crystal & symmetry & case & measured & functional & average volume per atom [A^3/atom] \\
\hline
TlAuTe & Pmma & - & - & rev-vdW-DF2 & 30.8 \\
CsCuCl2 & I-42d & - & - & DFT-PBE & 29.4 \\
TiVN$_{2}$ & R$\bar{3}$m, No. 166 & spin polarisation off & - & DFT-r2SCAN & 9.0 \\
Cs3Mn2As2F13 & C2/m & - & - & r2SCAN+U & 16.8 \\
ScWB4 & Immm & - & - & DFT-PBE & 9.1 \\
CaCd(OH)$_{4}$ & Pm, No. 6 & - & - & r2SCAN+rVV10 & 9.9 \\
CaSiF6 & R-3 & - & - & r2SCAN0 & 13.4 \\
CsUTeSe & R-3m & - & - & DFT-PBE & 36.6 \\
MnSeO3 & Pnma & - & volume = 12.33 Å³/atom (diffraction) & r2SCAN+U+rVV10 & 12.2 \\
ordered Cs$_{0.8}$K$_{0.2}$Br & R$\bar{3}$m, No. 166 & - & - & r2SCAN+rVV10 & 44.4 \\
LiYW$_{2}$O$_{8}$ & P2/c, No. 13 & - & - & DFT-r2SCAN & 12.2 \\
TlSbTeSe & R3m, No. 160 & - & - & r2SCAN+rVV10 & 30.8 \\
CsAgFeF$_{6}$ & C2/c, No. 15 & - & CsAgFeF6 (Pnma): volume = 16.27 Å³/atom (diffraction) & r2SCAN+U & 17.1 \\
CsMo3S6 & P-62m & - & - & r2SCAN+rVV10 & 23.9 \\
Rb$_{2}$OsO$_{4}$ & P$\bar{6}$2m, No. 189 & - & - & DFT-HSE06 & 18.1 \\
Co$_{4}$NiPt & C2, No. 5 & - & - & DFT-r2SCAN & 11.6 \\